We ran PBE on Ti₅Al₂C₃ in #166 and found that its volume per atom is 13.3 Å3/atom.
When TaNbO₅ in #107 is calculated with CHGNet 0.3.0 (machine-learned potential), the volume per atom is 19.4 Å3/atom.
We ran r2SCAN+D3(BJ) on zinc-blende AlP in F-43m (-1.5% uniaxial strain along [110]) and found that its volume per atom is 20.2 Å3/atom.
When double perovskite barium indium tantalate is calculated with MACE-MPA-0 (machine-learned potential), the volume per atom is 14.8 Å3/atom.
When Ga₃Al₃N₅As in #8 is calculated with PBEsol, the volume per atom is 12.6 Å3/atom.
When RhCu₂Al₃ in #42 is calculated with PET-OMat-S (machine-learned potential), the volume per atom is 14.1 Å3/atom.
Experiment gives unstrained Sr2PdO3 (Immm) a volume of 15.05 Å³/atom (diffraction). We ran WC on Sr₂PdO₃ in #71 (uniaxial strain ε = -1% along [001]) and found that its volume per atom is 14.7 Å3/atom.
When W4MoN5 in P-6m2 is calculated with PBE, the volume per atom is 10.3 Å3/atom.
We ran PET-OMAD-S (machine-learned potential) on Cd₃Zn₃S₅Se in #8 (under biaxial strain of +0.5% in the (001) plane) and found that its volume per atom is 22.5 Å3/atom.
We ran MACE-MPA-0 (machine-learned potential) on NaGe2N3 in Cmc21 (-2.25% uniaxial strain along [010]) and found that its volume per atom is 12.5 Å3/atom.
As measured, unstrained MnSe (P63mc) has a volume of 24.70 Å³/atom (diffraction). We ran MACE-MPA-0 (machine-learned potential) on MnSe (manganese monoselenide) in #119 (under biaxial strain of +1% in the (110) plane) and found that its volume per atom is 27.0 Å3/atom.
We ran r²SCAN on SnPbSTe in R3m and found that its volume per atom is 29.4 Å3/atom.